Compound; Symmetry; System; Functional; Result; measured
rock-salt SrO; Fm-3m; -2.4% uniaxial strain along [111], other dimensions held; DFT-HSE06; calculated minimum direct band gap 4.844 eV; unstrained SrO (NaCl type, Fm-3m): smallest direct gap = 5.79 eV (single crystal, 2 K, direct gap at X point)
tetragonal Mg2GeSiAs4; I-4, tetragonal; -; DFT-HSE06; "calculated minimum direct band gap 1.913 eV; reciprocal of the direction-averaged inverse hole effective mass 0.244 m_e; modulus of rigidity (Hill average) 30.81 GPa; VRH Young's modulus 79.43 GPa; elastic modulus C11 99.21 GPa; elastic modulus C12 44.86 GPa"; -
tetragonal PbO2; I4_1/amd, tetragonal; (100) plane strained biaxially by -3%; DFT-HSE06; calculated minimum direct band gap 1.755 eV; -
triclinic RbCdSbBr3Cl3; P1, triclinic; -; DFT-HSE06; calculated minimum direct band gap 4.002 eV; -
rock salt InN; Fm-3m, cubic; uniaxial [110] strain of -1.5%; DFT-HSE06; "calculated minimum direct band gap 1.961 eV; total energy per atom referenced to zero strain 2.677 meV/atom; longitudinal stress in uniaxial tension (+) or compression (−) -4.637 GPa"; unstrained InN (P63mc): band gap = 0.7 eV (photoluminescence)
tetragonal Zn2PBr; P-4m2, tetragonal; -; DD-RSH-CAM; calculated minimum direct band gap 3.156 eV; -
CsRbH2Te2; Pm; on the lattice of CsRbH2Se2; WC; calculated minimum direct band gap 2.195 eV; -
hexagonal KAs4O6Br; P6/mmm, hexagonal; at the lattice parameters of KAs4O6Cl; DFT-HSE06; calculated minimum direct band gap 4.588 eV; -
tetragonal HgGa2Se4; P-42m, tetragonal; -; B1WC; calculated minimum direct band gap 1.735 eV; HgGa2Se4 (thiogallate, I-4): smallest direct gap = 1.95 eV (300 K, optical)
hexagonal Rb2Zn2AsSb; P-6m2, hexagonal; -; DFT-HSE06; calculated minimum direct band gap 0.305 eV; -
RbPtO6Cl; P312; -0.5% uniaxial strain along [0001]; r²SCAN+rVV10; calculated minimum direct band gap 2.312 eV; -
PbGe2Si5; Pmm2; -; MVS; calculated minimum direct band gap 0.540 eV; -
orthorhombic MgZnS2; Pna2_1, orthorhombic; biaxially strained by +1% in the (001) plane, cell otherwise fixed; HISS; calculated minimum direct band gap 4.448 eV; -
Cs3K2AgSb2; R-3m; -; DFT-HSE06; calculated minimum direct band gap 1.868 eV; -
GaAlN2; P4/mmm; +1.5% uniaxial strain along [100]; DFT-HSE06; calculated minimum direct band gap 3.363 eV; -
cubic Au2S; Pn-3m, cubic; at 4 GPa; GW (G0W0@PBEsol); calculated minimum direct band gap 2.569 eV; -